Computed values

When orthorhombic Y3GaO in Pnma, No. 62 is calculated with DFT-r2SCAN, the shear modulus is 34 GPa and the E-modulus is 90 GPa.
When rhombohedral Ba16RhZr3Ti12O48 in R3m, No. 160 is calculated with DFT-r2SCAN (remark: the magnetic order is undecided), the site magnetic moment (max.) is 0.50 μ_B, the magnetic polarization J is 0.01 T and the energetic preference for ferromagnetism over the lowest-lying alternative ordering is 0.0 meV per magnetic atom.
When tetragonal LiAlTiO4 in P4322, No. 95 is calculated with DFT-r2SCAN, the ρ_calc is 3.55 g/cc, the decomposition energy (negative if stable) is 34 meV/atom and the cohesive energy is 6.13 eV/atom.
Experimentally, Sr2Mg(BO3)2 (C2/m) has a volume of 11.35 Å³/atom (113 K, diffraction). We ran DFT-r2SCAN on monoclinic Sr2Mg(BO3)2 in C2/m, No. 12 and found that its volume is 11.3 Å³ per atom.
When orthorhombic FeIr3O8 in Immm, No. 71 is calculated with DFT-r2SCAN, the theoretical band gap is 0.00 eV.
When orthorhombic GdAg2Au in Pmmn, No. 59 is calculated with DFT-r2SCAN, the volume is 20.3 Å³ per atom.
We ran r2SCAN+rVV10 on monoclinic BiCuTe in C2/m, No. 12 and found that its ρ_calc is 7.66 g/cc, its decomposition energy (negative if stable) is 171 meV/atom, its cohesive energy is 3.04 eV/atom and its DOS at EF is 0.09 per eV per atom.
Experimentally, C4N5S3 (P21/c) has a volume of 13.66 Å³/atom (293 K, diffraction). When monoclinic C4N5S3 in P21/c, No. 14 is calculated with r2SCAN+rVV10, the volume is 13.2 Å³ per atom.
We ran TASK on tetragonal MgZrN2 in I41/amd, No. 141 and found that its theoretical offset of the lowest direct gap above the band gap from the TASK meta-GGA is 0.00 eV.
When rhombohedral Mg5Ta3N8 in R-3m, No. 166 is calculated with DFT-r2SCAN, the γ (most stable face and termination, N-rich limit) is 1.20 J m-2 and the work function Φ for the most stable facet and termination at the N-rich limit is 2.84 eV.
We ran DFT-r2SCAN on hexagonal MnFeAs in P-62m, No. 189 and found that its formation energy per atom is -0.21 eV/atom.
We ran DFT-r2SCAN on a neutral vacancy on the O sublattice in tetragonal Ba2V2O5 in P4/mmm, No. 123 (oxygen-rich environment) and found that its E_form is 4.15 eV.
When sulvanite Cu3NbTe4 is calculated with DFT-HSE06, the theoretical lowest direct bandgap is 2.04 eV and the theoretical E_gap with SO coupling is 1.46 eV.
We ran DFT-r2SCAN on orthorhombic Sr2AgO3 in Immm, No. 71 and found that its volume is 15.7 Å³ per atom.
When rhombohedral ordered Ga0.5Al0.5As0.5P0.5 in R3m, No. 160 is calculated with DFT-r2SCAN, the E-modulus is 125 GPa.
When monoclinic PbHo2Te4 in P2/m, No. 10 is calculated with DFT-r2SCAN, the ρ_calc is 6.97 g/cc and the decomposition energy (negative if stable) is 30 meV/atom.